Calculations on TiTaN2 (space group P6_3/mmc, hexagonal) with PBE yield a shear modulus μ of 169.6 GPa and a Young's modulus (Y) of 429 GPa.

Calculations on Mo2C (dimolybdenum carbide) (space group Pnnm, orthorhombic) with PBE yield a shear modulus μ of 153 GPa and a Young's modulus (Y) of 391 GPa. Experimentally, Mo2C (Pbcn) has a shear modulus of 139 GPa (ultrasonic pulse-echo). Experimentally, Mo2C (β, hexagonal, P63/mmc) has a Young's modulus of 540 GPa.